DFT results

We ran DFT (r2SCAN) on zinc-blende Si$_{0.5}$Ge$_{0.5}$ and found that its bulk modulus is 85 GPa.

We ran PBE+D3 on monoclinic ordered MgS$_{0.75}$Te$_{0.25}$ in Pm (remark: doubtful) and found that its hole mass (harmonic mean over directions) is 0.695 m_e.

We ran PET-OMat-S (machine-learned potential) on a neutral niobium vacancy (Vac$_{Nb}$) (6-fold site) in trigonal Ta$_3$Nb$_2$VN$_6$ in P3 (relative to the pure elements, supercell of 36 atoms) and found that its formation energy is 3.40 eV.

When the (11-20) surface of AlBN2 in P3m1 (10.0 Å film) is calculated with r²SCAN+rVV10 (remark: doubtful: it includes the strain energy of another functional's geometry), the surface energy is 1.30 J/m2.

When the (100) surface plane of orthorhombic ordered In$_{0.5}$Al$_{0.5}$P in Pmn2$_1$ (thickness t = 6.0 Å) is calculated with DFT (r2SCAN), the electron affinity is 4.27 eV.

We ran DFT (PBE) on sodium incorporated on the zirconium sublattice (Na$_{Zr}$) in monoclinic ordered Zr$_{0.25}$Ti$_{0.75}$Si in Pm (ε$_{biaxial}$ = -2.4%, strain plane (100) in the ordered-cell basis, doping level 1/4) and found that its substitution energy is 3.45 eV.

When cubic Si$_5$C$_3$ in P$\bar{4}$3m is calculated with MEAM (force field), the volume is 12.8 Å³/atom.

When a 2D sheet of trigonal ordered InSe$_{0.5}$S$_{0.5}$ in P$\bar{3}$m1 (1 layer thick) is calculated with PBE+D3 (remark: doubtful), the ionization energy is 6.06 eV.

When triclinic In$_7$As$_4$Sb$_3$ in P1 is calculated with DFT (r2SCAN), the lattice constant a is 7.710 Å, the lattice constant b is 11.76 Å and the lattice constant c is 11.80 Å.

We ran PBE+D3(BJ) on a 2D sheet of orthorhombic tungsten ditelluride in Pmn2$_1$ (layer count 2) and found that its cleavage energy is 0.58 J/m2.

We ran WC on the (11$\bar{2}$0) surface plane of rhombohedral Li$_4$Mg$_2$AuGa in R3m (thickness t = 6.9 Å) (remark: doubtful) and found that its density of states within about 0.2 eV of the Fermi level is 0.483 states/eV per atom.

We ran hybrid DFT (HSE06) on monoclinic ordered NaTa$_{0.5}$Nb$_{0.5}$O$_3$ in C2 and found that its calculated widest gap near the Fermi level is 5.427 eV and its calculated gap between filled and empty levels is 5.427 eV.

When trigonal In$_3$P$_2$As in P3m1 is calculated with hybrid DFT (HSE06), the calculated band gap is 1.19 eV.

We ran PBE+D3(BJ) on arsenic incorporated on the tellurium sublattice (As$_{Te}$) (site 1 of 4) in trigonal ordered In$_{0.25}$Ga$_{0.75}$Te in P3m1 (As doping level: 25%) (remark: doubtful) and found that its net spin moment of the cell is 0.097 μB and its largest spin moment on one atom is 0.024 μB.

When a 2D sheet of rhombohedral germanium selenide (layer count 2) is calculated with DFT (LDA), the calculated band gap is 0.22 eV. As measured, GeSe (Pnma) has a band gap of 1.26 eV (nanostructure, 4 layers, diffuse reflectance).

We ran DFT (PBEsol) on Zr3CN2 in P-1 and found that its density of states within about 0.4 eV of the Fermi level is 0.280 states/eV per atom.